First-principles data

LDA run on ordered Ga0.5Al0.5P (P-4m2) finished: lowest q = 0 optical phonon frequency ν_opt (minus sign if imaginary) = 117.9 cm^-1
r2SCAN run on ZrTiO4 (I-4m2), +2% biaxial strain in the (001) plane (remark: without LO-TO splitting) finished: highest-frequency Γ mode without LO–TO splitting = 620 cm^-1 [observed: unstrained ZrTiO4 (alloy, Pbcn): highest zone-centre phonon 799 cm⁻¹ (Raman spectroscopy)]
PET-MAD-S 1.6 (machine-learned potential) run on ZrWS4 (Pc) finished: K_0 = 108 GPa
WC run on SnWO5 (I4mm) finished: theoretical minimum direct band gap = 2.222 eV
PBEsol run on PbSnZr2O6 (P4/mmm) (remark: doubtful) finished: conduction-band effective mass = 0.25 m0
MACE-MPA-0 (machine-learned potential) run on BaCuZrO4 (I4mm), at 8 GPa finished: average volume per atom = 13 Å³ per atom
PBE+U run on Eu2YGe3Si2 (Fdd2) finished: enthalpy of formation = -0.5 eV atom⁻¹
r2SCAN run on PbCdTe2 (R-3m), +1.2% uniaxial strain along [0001] finished: mean strain normal to the load axis = -0.377 %
optB88-vdW run on Ta3VO10 (Pm) finished: theoretical band gap E_g = 1.4 eV
rev-vdW-DF2 run on Sn4AsF4Cl (Cm) (remark: doubtful) finished: hole effective mass m_h* harmonically averaged over directions = 0.439 m0
rev-vdW-DF2 run on SnTiMoTe6 (Cm), -0.5% biaxial strain in the (001) plane finished: a-axis lattice constant = 14.63 Å, length of lattice vector b = 3.713 Å, cell length c = 9.234 Å, density ρ = 6.981 g/cm3, average nearest-neighbor distance = 2.779 Å, shortest Sn–X distance (X in the first shell) = 2.947 Å
PET-MAD-S 1.6 (machine-learned potential) run on AgCu2Sn (Pm) finished: lowest q = 0 optical phonon frequency ν_opt (minus sign if imaginary) = 59.54 cm^-1
PET-OMat-S (machine-learned potential) run on In3NAs2 (I-4m2) finished: elastic stiffness constant C44 = 34.35 GPa, Hill-averaged Poisson ratio = 0.301, empirical Vickers hardness estimate = 4.296 GPa, aggregate compressional wave velocity V_P = 4.163 km s⁻¹, v_t (polycrystal) = 2.220 km s⁻¹, Debye temperature from elastic wave velocities = 254.7 K
rSCAN run on Sn3Se2Te (P-3m1) (remark: doubtful) finished: VRH shear modulus G = 31.59 GPa, Young's modulus (Voigt–Reuss–Hill average) = 78.37 GPa, elastic stiffness constant C11 = 90.67 GPa, elastic stiffness constant C12 = 24.94 GPa, elastic stiffness constant C13 = 36.64 GPa, elastic stiffness constant C33 = 75.13 GPa
rev-vdW-DF2 run on VReSe4 (P-6m2), at 6 GPa finished: theoretical band gap E_g = 0.0 eV
vdW-DF run on Ni7Al2Sn2 (P-6m2) (remark: doubtful: it includes the strain energy of another functional's geometry) finished: enthalpy of formation = -0.2 eV atom⁻¹
PBE run on RbBa4Sb3O (I4/mcm) finished: a-axis lattice constant = 9.054 Å, cell length c = 16.66 Å, density ρ = 4.942 g/cm3, average nearest-neighbor distance = 2.886 Å, shortest O–X distance (X in the first shell) = 2.546 Å, distance from oxygen to the furthest atom in its first coordination sphere = 2.546 Å [observed: a = 8.937 Å (X-ray diffraction)]
PBE run on GeSe2 (I-42d) (remark: without LO-TO splitting) finished: highest-frequency Γ mode without LO–TO splitting = 283 cm^-1
r2SCAN run on BiSbSe3, sheet, +2% biaxial strain in its plane (remark: doubtful) finished: ionization potential = 6.0 eV
PBE0@PBE run on Mo2S3Se, sheet finished: theoretical band gap E_g = 2.9 eV
PBE run on Hf3GeO8 (P4/mmm) finished: a-axis lattice constant = 3.557 Å, cell length c = 10.05 Å, density ρ = 9.611 g/cm3, average nearest-neighbor distance = 2.171 Å
rVV10 run on CdCl2-type MgCl2 finished: density ρ = 2.351 g/cm3, average nearest-neighbor distance = 2.522 Å, a-axis lattice constant = 3.658 Å, cell length c = 17.41 Å, avg. NN distance at the Mg site (6 neighbors) = 2.522 Å [observed: density 2.32 g/cm³ (hexagonal, 298 K), a = 3.632, c = 17.795 Å (chloromagnesite, 298 K, X-ray diffraction)]
PBEsol run on KGaSiO4 (P63) finished: average volume per atom = 15 Å³ per atom
GFN1-xTB (tight binding) run on ordered Ge0.875Si0.125 (C2/m), +1% biaxial strain in the (001) plane (remark: doubtful: the gap is so narrow that the bands may be crossed or inverted) finished: theoretical band gap E_g = 0.0 eV